Calculated properties

crystal  space group  case  expt.  theory  remark  result
Ca5OSe4  I-4m2  -  -  HSE06  doubtful: two programs disagree under PBEsol  c lattice constant 28.24 Å
trigonal silver(I) dicyanamide  -  uniaxial strain ∥ [1-100]: +1%  unstrained AgC2N3 (P3121): a = 3.601, c = 22.868 Å (single crystal, X-ray diffraction)  r²SCAN  -  c lattice constant 23.80 Å; calculated density 3.354 g/cm3; mean nearest-neighbour (NN) spacing 1.334 Å; minimum first-shell distance around N 1.167 Å; longest N bond length in the first coordination shell 1.283 Å; mean ε_trans -0.333 %
LiBa₄CuC₂O₁₀  #121  uniaxial strain ∥ [100]: +1.5%  -  HSE06  -  c lattice constant 15.19 Å; calculated density 5.213 g/cm3; mean nearest-neighbour (NN) spacing 1.803 Å; minimum first-shell distance around O 1.277 Å; longest O bond length in the first coordination shell 1.845 Å; mean ε_trans -0.344 %
tetragonal barium dioxide  #139  uniaxial strain ∥ [100]: -1%  unstrained BaO2 (tetragonal CaC2 type, I4/mmm): a = 3.815, c = 6.851 Å (298 K)  r²SCAN  doubtful: two programs disagree under PBEsol  c lattice constant 6.867 Å
Zr₄GeC₂S  #187  -  -  r²SCAN  doubtful: two programs disagree under PBEsol  c lattice constant 12.95 Å
Mg₂Cd₃Te₅  #119  uniaxial strain ∥ [100]: +2.4%  -  r²SCAN  -  c lattice constant 31.90 Å; calculated density 4.871 g/cm3; mean nearest-neighbour (NN) spacing 2.819 Å; minimum first-shell distance around Cd 2.839 Å; longest Cd bond length in the first coordination shell 2.855 Å; mean ε_trans -0.832 %
t-zirconium(IV) oxide  -  -2% equibiaxial strain in (100)  unstrained ZrO2 (tetragonal, P42/nmc): a = 3.607, c = 5.176 Å (powder, XRD), density 6.1 g/cm³ (theoretical density)  r²SCAN  -  c lattice constant 5.121 Å; calculated density 6.182 g/cm3; mean nearest-neighbour (NN) spacing 2.077 Å; minimum first-shell distance around Zr 2.065 Å; longest Zr bond length in the first coordination shell 2.100 Å; strain component in the direction normal to (100) 1.587 %
Sc₅Co₄Ni  #123  uniaxial strain ∥ [100]: +1.6%  -  r²SCAN  doubtful: two programs disagree under PBEsol  c lattice constant 15.57 Å
Ta₃Se₂  #139  -  -  rVV10  doubtful  c lattice constant 17.30 Å
Cd₂HgZn₃S₆  #156  +2% equibiaxial strain in (10-10)  -  r²SCAN  -  c lattice constant 20.15 Å; calculated density 4.920 g/cm3; mean nearest-neighbour (NN) spacing 2.413 Å; minimum first-shell distance around Zn 2.339 Å; longest Zn bond length in the first coordination shell 2.421 Å; strain component in the direction normal to (10-10) -1.982 %
δ-AuSn  P63/mmc  +0.5% uniaxial strain along [11-20]  unstrained AuSn (NiAs type, P63/mmc): a = 4.32, c = 5.52 Å, density 11.6 g/cm³  r²SCAN  doubtful: the k-mesh, or the interpolation on it, may be too coarse  c lattice constant 5.594 Å; calculated density 11.39 g/cm3; minimum first-shell distance around Au 2.797 Å; longest Au bond length in the first coordination shell 2.880 Å; mean ε_trans -0.228 %
caesium hexafluoroosmate(V) (CsOsF₆)  #148  uniaxial strain ∥ [1-100]: -3%  unstrained CsOsF6 (R-3): c = 8.12 Å (powder XRD)  HSE06  -  c lattice constant 8.304 Å; calculated density 4.715 g/cm3; mean nearest-neighbour (NN) spacing 2.032 Å; mean ε_trans 0.394 %
YCo₂P₂  #139  -0.8% equibiaxial strain in (100)  -  r²SCAN  -  c lattice constant 9.273 Å; calculated density 6.566 g/cm3; mean nearest-neighbour (NN) spacing 2.361 Å; minimum first-shell distance around Co 2.212 Å; longest Co bond length in the first coordination shell 2.227 Å; strain component in the direction normal to (100) 0.418 %
β-tellurium(VI) oxide  -  -0.8% equibiaxial strain in (10-10)  unstrained TeO3 (R-3c): a = 4.901, c = 13.03 Å (powder X-ray diffraction), density 5.07 g/cm³  r²SCAN  -  c lattice constant 12.97 Å; calculated density 6.391 g/cm3; mean nearest-neighbour (NN) spacing 1.912 Å; minimum first-shell distance around Te 1.910 Å; longest Te bond length in the first coordination shell 1.915 Å; strain component in the direction normal to (10-10) 0.457 %
LaAsO3  R3m  -  -  r²SCAN  doubtful: two programs disagree under PBEsol  c lattice constant 8.305 Å
MoSi2-type FeAl₂  -  -  a = 3.031, c = 8.496 Å (powder XRD)  r²SCAN  doubtful: two programs disagree under PBEsol  c lattice constant 8.473 Å
scheelite-type calcium molybdenum oxide  -  uniaxial strain ∥ [110]: +1.5%  unstrained CaMoO4 (scheelite, I41/a): a = 5.227, c = 11.434 Å (303 K, X-ray powder diffraction), density 4.256 g/cm³ (298 K, X-ray diffraction)  HSE06  -  c lattice constant 11.42 Å; calculated density 4.196 g/cm3; mean nearest-neighbour (NN) spacing 1.878 Å; minimum first-shell distance around Mo 1.762 Å; longest Mo bond length in the first coordination shell 1.765 Å; mean ε_trans -0.436 %
Na₂Li₂CaP₂  #166  uniaxial strain ∥ [1-100]: -1.6%  -  r²SCAN  -  c lattice constant 24.64 Å; calculated density 1.988 g/cm3; mean nearest-neighbour (NN) spacing 2.694 Å; minimum first-shell distance around P 2.493 Å; longest P bond length in the first coordination shell 2.530 Å; mean ε_trans 0.365 %
Mo₂RuIr₅Al₄  #139  uniaxial strain ∥ [100]: -0.8%  -  r²SCAN  -  c lattice constant 19.90 Å; calculated density 13.71 g/cm3; mean nearest-neighbour (NN) spacing 2.584 Å; minimum first-shell distance around Al 2.532 Å; longest Al bond length in the first coordination shell 3.040 Å; mean ε_trans 0.240 %
NaH2I  Pmmn  -  -  r²SCAN  doubtful: two programs disagree under PBEsol  c lattice constant 10.56 Å; ⟨d⟩ from the Na site to its 14 NNs 3.878 Å
Mg₂SSe  #115  +1.5% equibiaxial strain in (100)  -  r²SCAN  -  c lattice constant 5.874 Å; calculated density 2.679 g/cm3; mean nearest-neighbour (NN) spacing 2.500 Å; minimum first-shell distance around S 2.475 Å; longest S bond length in the first coordination shell 2.490 Å; strain component in the direction normal to (100) -1.245 %
Si₂CGe  #115  uniaxial strain ∥ [100]: -1.5%  -  r²SCAN  -  c lattice constant 9.989 Å; calculated density 3.909 g/cm3; mean nearest-neighbour (NN) spacing 2.101 Å; minimum first-shell distance around Ge 2.283 Å; longest Ge bond length in the first coordination shell 2.302 Å; mean ε_trans 0.336 %
GePTe₃  #148  +3% equibiaxial strain in (0001)  -  rVV10  doubtful  c lattice constant 20.64 Å; minimum first-shell distance around Te 2.690 Å; longest Te bond length in the first coordination shell 2.697 Å
CaN₂Cl₂  #12  -  -  HSE06+D3  doubtful: two programs disagree under rVV10  c lattice constant 9.178 Å; minimum first-shell distance around N 1.102 Å; longest N bond length in the first coordination shell 1.102 Å